Simulation summary

ScGeSbSe4 (space group Cmme)
functional: PBE
cell volume per atom: 25.3 Å³/atom

CdGe2I6 (space group P-3m1)
functional: r2SCAN+rVV10
cell volume per atom: 35.9 Å³/atom

2H-CuGaO2 (space group P6_3/mmc)
functional: vdW-DF-cx
cell volume per atom: 11.1 Å³/atom
experiment: CuGaO2 (R-3m): volume 11.32 Å³/atom (diffraction)

SiO2 (space group C2/c)
functional: PBEsol+D3
remark: doubtful: it relaxed to a cell whose proportions differ from the given one's by over 8%
cell volume per atom: 12.4 Å³/atom
experiment: volume 17.22 Å³/atom (diffraction)

Ga2AlSbAs2 (space group P3m1), -3% uniaxial strain along [11-20]
functional: PBE
cell volume per atom: 25.4 Å³/atom

gamma′-Fe4C (space group Pm-3m), +1.6% uniaxial strain along [110]
functional: PET-OMat-S (machine-learned potential)
cell volume per atom: 10.7 Å³/atom

GaInAsBi (space group P3m1), -1% biaxial strain in the (11-20) plane
functional: PET-OMat-S (machine-learned potential)
cell volume per atom: 31.2 Å³/atom

PdNi3Sn2Si2 (space group Pm), -0.5% biaxial strain in the (001) plane
functional: PET-OMAD-S (machine-learned potential)
cell volume per atom: 15.0 Å³/atom